Calculated properties

NiGeO3 (space group R3c)
functional: DFT (PBEsol)
remark: not the ground state
atomic volume: 9 Å^3/atom

MgIn$_{2}$Te$_{4}$ (magnesium indium telluride) (space group P$\bar{4}$2m, #111)
functional: DFT (r2SCAN)
atomic volume: 36 Å^3/atom

SeZr$_{2}$ (space group P6$_{3}$/mmc, #194)
functional: MS-PBEl
atomic volume: 22 Å^3/atom
measured: SeZr2 (Pnnm): volume = 19.91 Å³/atom (diffraction)

Pd8Ga (space group I4/mmm)
functional: DFT (r2SCAN)
atomic volume: 15 Å^3/atom

GaAlBP3 (space group P3m1), at 16 GPa
functional: DFT (LDA)
atomic volume: 15 Å^3/atom

H$_{5}$KNa$_{2}$Zn (space group Immm, #71)
functional: r²SCAN+D4
atomic volume: 13 Å^3/atom

Cu$_{3}$S$_{3}$SeV (space group R3m, #160)
functional: DFT (r2SCAN)
atomic volume: 20 Å^3/atom

LaLuO$_{8}$V$_{2}$ (space group I$\bar{4}$m2, #119)
functional: DFT (r2SCAN)
atomic volume: 14 Å^3/atom

B2 AgY
functional: DFT (PBEsol)
atomic volume: 23 Å^3/atom
measured: volume = 23.52 Å³/atom (diffraction)

Ge$_{2}$NbTiZr$_{2}$ (space group P$\bar{4}$m2, #115)
functional: r²SCAN+SOC
atomic volume: 18 Å^3/atom

BeS$_{2}$Se$_{3}$Zn$_{4}$ (space group R3m, #160)
functional: DFT (PBEsol)
atomic volume: 20 Å^3/atom

Co$_{3}$LuTi$_{2}$ (space group P4/mmm, #123)
functional: DFT (PBEsol)
atomic volume: 14 Å^3/atom

Cd$_{2}$H$_{8}$PdPt (space group C2/m, #12)
functional: DFT (PBEsol)
atomic volume: 9 Å^3/atom

Al$_{2}$As$_{2}$InP (space group Imm2, #44)
functional: PET-MAD-S 1.6+D3(BJ) (machine-learned potential)
atomic volume: 23 Å^3/atom

Fe$_{2}$O$_{5}$ (space group C2/m, #12)
functional: HSE03
remark: not the ground state; doubtful
atomic volume: 11 Å^3/atom

NbP$_{2}$ (niobium diphosphide) (space group C2/m, #12), +1.2% uniaxial deformation along [010]
functional: optB88-vdW
atomic volume: 17 Å^3/atom